When tetragonal ordered Ga0.5In0.5N in I-42d is calculated with PET-OMAD-S (machine-learned potential), the elastic stiffness c44 is 102.7 GPa, the ν (Hill average) is 0.296, the theoretical Vickers hardness (Hv, empirical model) is 10.90 GPa, the aggregate compressional wave velocity VP is 6.124 km s⁻¹, the transverse sound velocity vt of the polycrystalline aggregate is 3.298 km s⁻¹ and the elastic-constant Debye temperature TD is 462.6 K.
When L12 LuPd3 is calculated with PBEsol, the elastic stiffness c44 is 89.42 GPa, the ν (Hill average) is 0.313, the aggregate compressional wave velocity VP is 4.426 km s⁻¹, the transverse sound velocity vt of the polycrystalline aggregate is 2.310 km s⁻¹ and the elastic-constant Debye temperature TD is 303.9 K.
We ran r²SCAN on cubic AlCu2Ni in F-43m and found that its elastic stiffness c44 is 126.6 GPa and its ν (Hill average) is 0.376.
We ran PBEsol on Heusler PbPd2Y and found that its elastic stiffness c44 is 37.45 GPa, its ν (Hill average) is 0.392, its aggregate compressional wave velocity VP is 3.667 km s⁻¹, its transverse sound velocity vt of the polycrystalline aggregate is 1.547 km s⁻¹ and its elastic-constant Debye temperature TD is 193.5 K. Measurements on it find a Debye temperature of 173 K (calorimetric, low-temperature Cp/T analysis).